cubic SrF2 (111), 16.6 Å thick by HSEsol -> computed band gap 8.34 eV
orthorhombic WMo2ReS8 (space group Pmm2), P substitutional on S (next to 1 Mo and 2 W), 12.5% P doping by PBE+D3(BJ) -> density of states N(E) averaged over approximately EF ± 0.4 eV 0.351 states/eV per atom
trigonal TiSn2Se6 (space group P-3m1), In substitutional on Sn, 1 of 8 replaced by LDA (remark: doubtful: the moment doesn't fit the electron count, so bands are partly filled on this k-mesh) -> net spin magnetization integrated over the cell 0.717 Bohr magnetons, largest on-site spin moment 0.054 Bohr magnetons
SnSSe, neutral Sn vacancy (next to 2 S and 4 Se) in a sheet, relative to the pure elements, supercell of 27 atoms by PBEsol -> ΔEf 3.73 eV
trigonal Cd2MgSeTe2 (11-20) (space group P3m1), 6.8 Å thick by PBE -> surface energy γ 0.26 J m-2
Al2PBr, nanosheet by HSEsol -> IP 5.23 eV
monoclinic YSc4GaN6 (space group P2/m), Si substitutional on N (site 2 of 4), 1 of 12 replaced by PBEsol -> energy of substitution 4.82 eV
orthorhombic GeS (space group Pnma), nanosheet, 2-layer-thick film by LDA -> electron affinity χ 3.60 eV [expt.: GeS (Pnma): electron affinity 4.11 eV (photoemission ionisation energy minus band gap)]